{"compound": "AuTlGe", "space_group": "P63mc", "method": "DFT (r2SCAN)", "calculated band gap Eg [eV]": 0.00}
{"compound": "TiNb3O8", "space_group": "Immm", "system": "-3% biaxial strain in the (001) plane", "method": "DFT (PBEsol)", "calculated band gap Eg [eV]": 0.00}
{"compound": "HfNbO4", "space_group": "Pmmn", "system": "+0.5% biaxial strain parallel to (001)", "method": "DFT (PBE)", "calculated band gap Eg [eV]": 0.00}
{"compound": "Sc5InAlN7", "space_group": "Cm", "system": "-1.6% biaxial strain parallel to (001)", "method": "DFT (r2SCAN)", "calculated band gap Eg [eV]": 1.09}
{"compound": "Hf3S4Se2", "space_group": "Cm", "system": "+1% biaxial strain parallel to (010)", "method": "HSE06@PBE", "calculated band gap Eg [eV]": 1.49}
{"compound": "Ta3NbC4", "space_group": "C2/m", "system": "under uniaxial strain of -0.8% in the [010] direction", "method": "DFT (r2SCAN)", "calculated band gap Eg [eV]": 0.00}
{"compound": "Ba3SnO4", "system": "sheet, using the Sr3SnO4 cell parameters", "method": "hybrid DFT (HSE06)", "calculated band gap Eg [eV]": 0.58}
{"compound": "T1-phase sodium niobate", "space_group": "Cmcm", "system": "-3% biaxial strain parallel to (001)", "observed": "unstrained NaNbO3 (Pbcm): band gap = 3.78 eV (295 K, spectroscopic ellipsometry)", "method": "HSE06@PBE", "calculated band gap Eg [eV]": 3.65}